Simulation summary

At the r2SCAN level, Mg2ZnSi2 in P2/c shows a cell volume per atom of 19.0 Å³/atom.

According to PBEsol, bridgmanite (MgSiO3) in Pnma (at 2.5 GPa) has a cell volume per atom of 8.1 Å³/atom. Measurements on MgSiO3 (Pnma) at ambient pressure find a volume of 8.13 Å³/atom (diffraction).

At the r2SCAN level, Heusler LiPd₂Ga in No. 225 shows a cell volume per atom of 13.6 Å³/atom.

According to MACE-MPA-0+D3(BJ) (machine-learned potential), rhombohedral KNbSe₃ in No. 160 has a cell volume per atom of 26.6 Å³/atom.

According to PET-MAD-S 1.6 (machine-learned potential), TlAlCl4 in I4/mcm has a cell volume per atom of 25.9 Å³/atom.

According to MACE-MPA-0 (machine-learned potential), orthorhombic tantalum pentoxide in No. 59 (remark: doubtful) has a cell volume per atom of 14.2 Å³/atom. As measured, Ta2O5 (Pmmm) has a volume of 12.73 Å³/atom (diffraction).

According to PET-OMat-S (machine-learned potential), WMoO6 in Pmma (-2% biaxial strain in the (100) plane) has a cell volume per atom of 13.8 Å³/atom.

According to r2SCAN+rVV10, orthorhombic Ca₂BiNbO₆ in No. 25 has a cell volume per atom of 16.1 Å³/atom.

At the PBE+D3(BJ) level, monoclinic Pt₄SSe₄Te₃ in No. 8 shows a cell volume per atom of 21.2 Å³/atom.

At the PBE level, PdCuAuSn in Pmm2 shows a cell volume per atom of 17.0 Å³/atom.

At the SevenNet-0 (machine-learned potential) level, orthorhombic MgZn₅O₆ in No. 21 (+1.5% uniaxial strain parallel to [001]) shows a cell volume per atom of 12.4 Å³/atom.

According to PBE, palmierite-type Ba₃Nb₂O₈ has a cell volume per atom of 17.9 Å³/atom. When Ba3Nb2O8 (R-3m) is measured, the volume is 17.29 Å³/atom (diffraction).

At the rev-vdW-DF2 level, cubic In₂AgZn in No. 225 shows a cell volume per atom of 21.8 Å³/atom.

According to PBEsol, Co2P in Pnma (-1.5% uniaxial strain along [001]) has a cell volume per atom of 10.2 Å³/atom. Experiment gives unstrained Co2P (Pnma) a volume of 10.92 Å³/atom (diffraction).

According to PBEsol, rhombohedral RhPt in No. 166 (+1.6% isotropic strain within the (0001) plane) has a cell volume per atom of 14.5 Å³/atom.

According to PBE+D3(BJ), VTaSe4 in P-6m2 (spins alternating (10-10) planes) has a cell volume per atom of 20.3 Å³/atom.

According to PBE, trigonal HfWCrC₃ in No. 156 has a cell volume per atom of 10.6 Å³/atom.

According to LDA, tetragonal bismuth oxyselenide in No. 139 has a cell volume per atom of 17.8 Å³/atom. In experiments on it, the volume is 18.49 Å³/atom (diffraction).

According to PBE, tetragonal Pb₂CuCdO₄ in No. 123 (at 1.5 GPa) has a cell volume per atom of 16.8 Å³/atom.

At the optB88-vdW level, orthorhombic PtSi₂C₂Sn in No. 44 shows a cell volume per atom of 14.4 Å³/atom.

According to PET-MAD-S 1.6 (machine-learned potential), wurtzite BP in P63mc (at 5 GPa) has a cell volume per atom of 11.4 Å³/atom. Experimentally, BP (F-43m) at ambient pressure has a volume of 11.68 Å³/atom (diffraction).

At the r2SCAN+rVV10 level, rhombohedral WCo₂Ni₂Si₇ in No. 160 (+1% isotropic strain within the (0001) plane) shows a cell volume per atom of 13.2 Å³/atom.

At the PBE level, orthorhombic SnSi₂O₆ in No. 21 shows a cell volume per atom of 16.4 Å³/atom.

According to PBE, Mo4Ag in Fmmm (+3% uniaxial strain along [010]) has a cell volume per atom of 16.4 Å³/atom.

According to PBEsol, tetragonal Sr₂ZrNbO₆ in No. 123 has a cell volume per atom of 13.5 Å³/atom.

At the PBEsol level, TaRhCo2 in P4/mmm (+1.5% biaxial strain in the (100) plane) shows a cell volume per atom of 12.7 Å³/atom.

At the PBE+D3(BJ) level, trigonal BeZnO₂ in No. 156 shows a cell volume per atom of 9.4 Å³/atom.

According to r2SCAN, Ge2Si in P-3m1 has a cell volume per atom of 21.8 Å³/atom.

According to rev-vdW-DF2, tetragonal GeSn₃O₄ in No. 99 has a cell volume per atom of 17.0 Å³/atom.

According to revTPSS, cubic aluminum antimonide in No. 216 (at 3 GPa) has a cell volume per atom of 28.1 Å³/atom. Experiment gives AlSb (F-43m) at ambient pressure a volume of 28.86 Å³/atom (diffraction).

According to r2SCAN, CaF2-type cobalt disilicide (-2% isotropic strain within the (001) plane) has a cell volume per atom of 12.3 Å³/atom. In experiments on unstrained CoSi2 (Fm-3m), the volume is 12.87 Å³/atom (diffraction).

According to EAM (force field), TaTi2Al6 in C222 (at 10 GPa) has a cell volume per atom of 16.0 Å³/atom.